DFT results

OZn, 6 GPa | PBEsol (remark: without LO-TO splitting) | highest optical phonon frequency at Γ: 560 cm^-1; vs experiment: OZn (P63mc) at ambient pressure: highest zone-centre phonon = 551.7 cm⁻¹ (single crystal, 10 K, inelastic neutron scattering)
Na2O2Pb (space group I4/mmm) | SevenNet-l3i5 (machine-learned potential) | elastic tensor component C44: 11.07 GPa | Poisson's ratio (Voigt–Reuss–Hill average): 0.249 | longitudinal wave speed cL in a polycrystal: 3.075 km s⁻¹ | polycrystalline transverse sound velocity: 1.778 km s⁻¹ | Debye temperature derived from elastic moduli: 231.6 K